{"compound": "thortveitite-type V2Mn2O7", "system": "+3% [100] uniaxial strain", "method": "PBE", "harmonic mean of the directional hole effective masses [m_e]": 0.926, "largest local spin magnetic moment μ_spin [μB]": 4.270, "strain energy E_s [meV/atom]": 1.627, "uniaxial stress (tension positive) [GPa]": 1.285, "observed": "unstrained V2Mn2O7 (alpha, triclinic, P-1): ordered moment 5.19 μB (single crystal, for Mn, 4 K, single-crystal neutron diffraction refinement)"}